First-principles data

compound	space group	case	functional	remark	result	measured
TaWMo2S8	P3m1	-	rVV10	-	bulk modulus K 58 GPa	-
SrCaAl4Pt2Pb2	Amm2	-	r²SCAN+SOC	-	volume per atom 22.2 A^3/atom	-
GeBiF5	C2/c	at the lattice parameters of SnBiF5	LC-ωPBE	-	calculated min. direct gap 9.029 eV	-
Cu3Au-type VIr3	-	+3% strain applied along the [001] axis	DFT-PBEsol	-	volume per atom 13.8 A^3/atom	unstrained VIr3 (Pm-3m): volume = 13.83 Å³/atom (diffraction)
RuIn3	P4_2/mnm	+2.4% strain applied along the [110] axis	DFT-HSE06	-	calculated min. direct gap 0.994 eV	-
Pd2AuIn	P4/mmm	-	HISS	without LO-TO splitting	highest-frequency Γ mode without LO–TO splitting 182 cm⁻¹	-
AuCuIn4	I422	-	DFT-r2SCAN	-	ρ_ab (phonon-limited, 300 K) 11.90 micro-ohm cm; phonon resistivity ρ_ph parallel to c at T = 300 K 10.40 micro-ohm cm; electron-phonon coupling strength λ 0.623; mean free path of electrons at 300 K 9.076 nm	-
Sb4O7	P-1	-	MACE-MPA-0+D3(BJ) (machine-learned potential)	-	modulus of rigidity (Hill average) 38.28 GPa; Hill-averaged Young's modulus 94.39 GPa; Hill-averaged Poisson ratio 0.233; polycrystalline longitudinal elastic wave velocity v_l 4.236 km s⁻¹; isotropic aggregate V_S 2.500 km s⁻¹; Debye temperature derived from elastic moduli 336.1 K	-
HfSn3SSe7	P3m1	+2.4% (0001) biaxial strain	DFT (LDA)	doubtful: the gap is so narrow that the bands may be crossed or inverted	calculated band gap 0.14 eV	-
ZrTi3Si4	Pm	-	DFT (LDA)	-	density of states within about 0.2 eV of the Fermi energy 0.319 states/eV per atom	-
CrTiSi3C5	P3m1	-	HISS	-	largest atomic spin magnetic moment 2.235 μB	-
ReRh2Al3	P4/mmm	-	revTPSS	-	density of states within about 0.4 eV of the Fermi energy 0.533 states/eV per atom	-
Hf3Se3S2Te	P1	-	HSE06+D3	-	volume per atom 25.8 A^3/atom	-
CaRu2Ge2	I4/mmm	-	MACE-MPA-0 (machine-learned potential)	-	heat of formation -0.52 eV per atom	-
SrMgZnIn2	I-4m2	-	MACE-MPA-0 (machine-learned potential)	without LO-TO splitting	highest-frequency Γ mode without LO–TO splitting 189 cm⁻¹	-
silver orthophosphate	R3c	-	DFT-r2SCAN	-	lowest zone-center optical phonon frequency (negative if imaginary) 28.83 cm⁻¹	-
BiAlSe3	R3m	-	DFT (LDA)	-	lowest zone-center optical phonon frequency (negative if imaginary) 51.73 cm⁻¹	-
BaIr	R-3m	-	DFT-r2SCAN	doubtful	lowest zone-center optical phonon frequency (negative if imaginary) 58.10 cm⁻¹	-
P2Te3	C2/m	-	r²SCAN+D3(BJ)	-	volume per atom 25.9 A^3/atom	-
HfZr3Zn2	P4mm	-	DFT-PBEsol	-	c-axis resistivity scaling figure of merit (ρ_0λ) 16.54 10⁻¹⁶ Ω m²	-
La2RhNiB2N2	P-4m2	-	SevenNet-0 (machine-learned potential)	-	volume per atom 13.6 A^3/atom	-
Mo4CuAl3	P3m1	-	EAM (force field)	-	C44 18.80 GPa; Hill-averaged Poisson ratio 0.370; polycrystalline longitudinal elastic wave velocity v_l 4.433 km s⁻¹; isotropic aggregate V_S 2.015 km s⁻¹; Debye temperature derived from elastic moduli 264.8 K	-
Nb2B	R3m	at the lattice parameters of Zr2B	SevenNet-l3i5 (machine-learned potential)	without LO-TO splitting	highest-frequency Γ mode without LO–TO splitting 449 cm⁻¹	-
zirconium diselenide	R-3m	-	HISS	-	calculated min. direct gap 2.238 eV	ZrSe2 (P-3m1): smallest direct gap = 1.61 eV
InAl2PAs2	Immm	-	DFT-PBEsol	-	lattice parameter a 3.667 Å; b-axis length 5.290 Å; unit-cell parameter c 11.62 Å; mass density 5.151 g/cm3; mean nearest-neighbour distance 2.594 Å	-
PtZn2	P-3m1	on the lattice of PtAu2	DFT-PBEsol	-	lowest zone-center optical phonon frequency (negative if imaginary) 55.78 cm⁻¹	-
SnSi3	P2/m	-	DFT-HSE06	-	volume per atom 23.3 A^3/atom	-
IST	Immm	under an applied pressure of 2 GPa	HISS+SOC	-	calculated band gap 0.00 eV	-
Ca2O2Cl3	C2/m	-	MACE-MPA-0 (machine-learned potential)	doubtful: it relaxed to a cell whose proportions differ from the given one's by over 8%	modulus of rigidity (Hill average) 10.85 GPa; Hill-averaged Young's modulus 28.35 GPa; Hill-averaged Poisson ratio 0.307; polycrystalline longitudinal elastic wave velocity v_l 4.110 km s⁻¹; isotropic aggregate V_S 2.169 km s⁻¹; Debye temperature derived from elastic moduli 255.8 K	-
WIrGe	F-43m	-	DFT-HSE06	-	calculated band gap 0.00 eV	-
BeZnPb2N4	I-4	-	DFT-HSE06	-	calculated min. direct gap 0.411 eV	-
Ba2Cu3AgO4	C2/m	+1% strain applied along the [010] axis	PET-OMAD-S (machine-learned potential)	-	strain energy 0.414 meV/atom; uniaxial stress σ (positive in tension) 0.799 GPa	-